DFT results

Within WC, CoNi3Si4 (#6) is found to have a N(E) within ~0.2 eV of EF of 0.295 states/eV per atom.

Within rev-vdW-DF2, Ge2Y2Te5 (P-3m1) (+1.5% biaxial strain in the (0001) plane) is found to have an atomic volume of 32 Å³ per atom.

Within GGA-PBEsol, tetragonal chromium monoboride (shear strain of +2.25% between the [110] and [001] directions) is found to have a N(E) within ~0.2 eV of EF of 0.530 states/eV per atom, an elastic strain energy of 3.114 meV atom⁻¹ and a shear stress σs of 5.450 GPa.

AlBN2 (#156) ((0001)-plane biaxial strain: -4.5%) was studied in PET-OMAD-S (machine-learned potential), where its atomic volume equals 8 Å³ per atom.

MnVO4 (#65) was studied in GGA-PBE, where its magnetization M equals 0.6 Bohr magnetons per atom.

Within GGA-PBE, Ta7Fe6B8 (#175) is found to have a magnetization M of 0.0 Bohr magnetons per atom.

Within AM05, CoNi3Ge2Si2 (#6) is found to have a N(E) within ~0.2 eV of EF of 0.290 states/eV per atom.

Within GGA-PBEsol, GeGa2Te4 (I-4m2) is found to have an atomic volume of 26 Å³ per atom.

Na3PAs2Cl2 (Fmm2) was studied in PET-OMAD-S (machine-learned potential), where its E_f equals -0.7 eV/atom.

Co2Pd (#164) ((0001)-plane biaxial strain: -0.75%) was studied in MACE-MPA-0 (machine-learned potential), where its atomic volume equals 13 Å³ per atom.

Within DFT-LDA, hafnium germanate (#7) is found to have an electron effective mass m* of 0.59 m₀.

ThZr2O6 (#162) was studied in r²SCAN, where its maximum phonon frequency at Γ (simulation cell) equals 693.0 cm⁻¹.

A sheet of I was studied in PBEsol+D3(BJ) (remark: doubtful: it relaxed to a cell whose proportions differ from the given one's by over 8%), where its N(E) within ~0.4 eV of EF equals 0.488 states/eV per atom.

Sn3CGe2 (#119) ((001)-plane biaxial strain: +0.75%) was studied in PBEsol+D3, where its N(E) within ~0.2 eV of EF equals 0.189 states/eV per atom.

Within GGA-PBE, Ge5Sn3 (P3m1) (-2% biaxial strain in the (11-20) plane) is found to have a strain perpendicular to the (11-20) plane of 1.241 %.

Co6TiSiGe5 (#183) (uniaxially strained by -0.75% along [0001]) was studied in GGA-PBEsol, where its atomic volume equals 12 Å³ per atom.

Within GGA-PBE, Cu5Pb2O6 (#162) (at the lattice parameters of Ag5Pb2O6) (remark: doubtful) is found to have a N(E) within ~0.4 eV of EF of 0.774 states/eV per atom.

Gd6Pd7Ga8Al8 (#225) was studied in PBE+U, where its E_f equals -0.7 eV/atom.

AlSc4N5 (#87) was studied in PET-OMat-S (machine-learned potential), where its bulk modulus B0 equals 200 GPa.

When PbF2 (Pnma) is measured, the refractive index is 1.847 (9-coordinated Pb, at 589 nm, mean over crystal directions if anisotropic). When PbF2 (phase not stated) is measured, the electronic permittivity is 3.08. alpha-lead(II) fluoride was studied in r²SCAN, where its lowest q = 0 optical phonon frequency ν_opt (minus sign if imaginary) equals 23.59 cm⁻¹, its mean clamped-ion dielectric constant equals 3.434 and its directionally averaged long-wavelength refractive index equals 1.853.

Experimentally, unstrained Ni2P (P-62m) has a volume of 11.17 Å³/atom (diffraction). Within r²SCAN, hexagonal dinickel phosphide (uniaxially strained by -3.6% along [0001]) is found to have an atomic volume of 11 Å³ per atom.

Within DFT-LDA, LaYGa2O6 (#155) (remark: doubtful) is found to have a mh* (harmonic average over directions) of 1.637 m₀.

Na2H2OS (#6) was studied in HSE06@PBE, where its calculated direct gap Eg,dir equals 4.696 eV.

Within PET-OMat-S (machine-learned potential), TaNbV2O10 (Pm) (+0.5% biaxial strain in the (100) plane) is found to have an atomic volume of 17 Å³ per atom.